First-principles data

GaBiSe4 (Cmmm) | HSE06 hybrid DFT | computed VBM–CBM gap 0.00 eV
CdPb2S2Se (#44), +0.75% [001]/[100] shear strain | GW (G₀W₀@HSE06) | computed VBM–CBM gap 1.27 eV
Al4SiC4 (#186) | r2SCAN meta-GGA | computed VBM–CBM gap 1.46 eV; vs lab value: band gap 2.4 eV (hexagonal, single crystal, UV-Vis-NIR transmittance)
CrWRh10 (Cm) | r2SCAN meta-GGA | computed VBM–CBM gap 0.00 eV
Ni3VHf2 (#166) | WC | computed VBM–CBM gap 0.00 eV
FeAs (I41md) | HSE06 hybrid DFT | computed VBM–CBM gap 0.00 eV; vs lab value: FeAs (Pnma): band gap 0 eV (metallic, no gap)
PdS2Br6 (P-1), on the lattice of PdS2Cl6 | HSE06 hybrid DFT | computed VBM–CBM gap 2.05 eV
9R-BaSiO3, (0001) biaxial strain, ε = -0.75% | HSE06 hybrid DFT | computed VBM–CBM gap 5.62 eV
Al2InB5N8 (#156) | LDA (VWN) | computed VBM–CBM gap 0.00 eV
Pt3ScGe (#99) | HSE06 hybrid DFT | computed VBM–CBM gap 0.00 eV
RhNb2 (#69) | HSE06 hybrid DFT | computed VBM–CBM gap 0.00 eV
C6H5BrN2 (#2) | r2SCAN+D3(BJ) | computed VBM–CBM gap 2.20 eV
In3GaTeSe2S (Cm), Cm order with 0% unlike pairs | HSE06+D3 | computed VBM–CBM gap 1.35 eV
Ni2LaGe (#63), (001) biaxial strain, ε = -1.6% | DFT (PBEsol) | computed VBM–CBM gap 0.00 eV
AuRh6Co (#123) | HISS (remark: not the ground state) | computed VBM–CBM gap 0.00 eV
rhombohedral Al4C3 | DFT-LDA | computed VBM–CBM gap 1.31 eV; vs lab value: band gap 2.3 eV (single crystal, optical absorption)
Al2HfF8 (#12) | GW (G₀W₀@HSE06) | computed VBM–CBM gap 6.61 eV
AlTaK2O6 (#225), uniaxially strained by -4.5% along [001], zero transverse strain | HSE06 hybrid DFT | computed VBM–CBM gap 0.00 eV
MnCsOSe (#129) | HSE06 hybrid DFT (remark: not the ground state) | computed VBM–CBM gap 0.00 eV
AgNCO (#11), under 1.5 GPa | HSE06+D3 | computed VBM–CBM gap 4.52 eV
Mo2WS2Se4 (#8) | PBE0 | computed VBM–CBM gap 2.28 eV
CuCaAs (#187) | HSE06 hybrid DFT | computed VBM–CBM gap 0.00 eV
Ta2MoWSi2C6 (Cm), +1.2% biaxial strain in the (001) plane | HSE06 hybrid DFT | computed VBM–CBM gap 0.00 eV
ordered Zn0.5Hg0.5S0.25Se0.75 (#156), (0001) biaxial strain, ε = +0.8% | HSE06 hybrid DFT | computed VBM–CBM gap 0.81 eV
AuCl3 (#14), under 8 GPa | evGW0@PBEsol | computed VBM–CBM gap 2.52 eV
ordered Hf0.5Ti0.5O2 (#65), in the HfGeO4 lattice | HSE06 hybrid DFT | computed VBM–CBM gap 3.92 eV; vs lab value: Hf0.5Ti0.5O2 (orthorhombic, Pbcn): optical gap 3.42 eV (film, annealed, indirect allowed transition, XPS Hf:Ti 0.38:0.62, optical absorption)
V11Mo (Immm) | HSE06 hybrid DFT | computed VBM–CBM gap 0.00 eV
Co3Ti5 (#123), under 12 GPa | PBEsol+DMFT | computed VBM–CBM gap 0.00 eV
AgC6F5 (#63), +3.38% [001]/[100] shear strain | PBEsol+D3(BJ) | computed VBM–CBM gap 2.89 eV
Au5Rh3 (#119) | WC | computed VBM–CBM gap 0.00 eV
TaPtF6 (#225) | DFT-LDA | computed VBM–CBM gap 0.00 eV
stibnite Sb2S3 (Pnma) | CAM-B3LYP | computed VBM–CBM gap 4.40 eV; vs lab value: band gap 1.7 eV (orthorhombic, 300 K)